Q: What does PET-OMAD-S (machine-learned potential) give for MoZr2N3 (space group P-3m1, #164) (ε_biax = -2% in the (0001) plane)?
A: The volume is 10.9 Å³ per atom.

Q: What does GGA-PBEsol give for In3Y2Cd3 (space group P-6m2, #187)?
A: The volume is 25.8 Å³ per atom.

Task: estimate the SevenNet-0+D3(BJ) (machine-learned potential) result for SbTeI (space group P21/c).
Answer: volume 35.3 Å³ per atom
As measured, SbTeI (C2/m) has a volume of 34.63 Å³/atom (diffraction).

Q: What does PET-OMat-S (machine-learned potential) give for TaTi3Si4 (space group Pmmm) (+1% uniaxial strain along [001])?
A: The volume is 15.1 Å³ per atom.

Task: estimate the GGA-PBEsol result for Cu5Gd (space group P6/mmm, #191) (ε_biax = +2% in the (0001) plane).
Answer: volume 14.8 Å³ per atom
Measurements on unstrained Cu5Gd (P6/mmm) find a volume of 14.96 Å³/atom (diffraction).

Q: What does GGA-PBEsol give for PbZrO3 (PZO) (space group Amm2, #38) (under 1.5 GPa)?
A: The volume is 14.2 Å³ per atom.
In the lab, PbZrO3 (Amm2) at ambient pressure shows a volume of 14.36 Å³/atom (diffraction).

Q: What does LDA give for In4GaAlN6 (space group P3m1)?
A: The volume is 13.6 Å³ per atom.

Q: What does GGA-PBE give for cubic perovskite yttrium orthoaluminate?
A: The volume is 10.3 Å³ per atom.
When YAlO3 (P63/mmc) is measured, the volume is 12.34 Å³/atom (diffraction).

Task: estimate the PET-MAD-S 1.6+D3(BJ) (machine-learned potential) result for ordered Cd0.5Hg0.5Se0.25Te0.75 (space group Cm, #8).
Answer: volume 33.2 Å³ per atom

Task: estimate the LDA result for Pb2ZrTiO6 (space group P4mm) (+1.2% biaxial strain in the (001) plane).
Answer: volume 13.1 Å³ per atom

Q: What does AM05 give for ZnBeS2 (space group R3m, #160)?
A: The volume is 16.9 Å³ per atom.

Task: estimate the r²SCAN result for BiNa6As (space group P4/mmm, #123).
Answer: volume 24.7 Å³ per atom

Q: What does r²SCAN give for CdTl2GeTe4 (space group I-42m, #121)?
A: The volume is 32.6 Å³ per atom.
In experiments on CdTl2GeTe4 (I-42m), the volume is 31.08 Å³/atom (175 K, diffraction).

Q: What does GGA-PBE give for ZrTiSi2 (space group Pmn21) (-2.4% biaxial strain in the (001) plane)?
A: The volume is 15.8 Å³ per atom.

Q: What does LDA give for Pb2TeS (space group R-3m)?
A: The volume is 28.4 Å³ per atom.

Q: What does PET-MAD-S 1.6 (machine-learned potential) give for IrPt2NiSi2 (space group R-3m) (at 8 GPa)?
A: The volume is 14.1 Å³ per atom.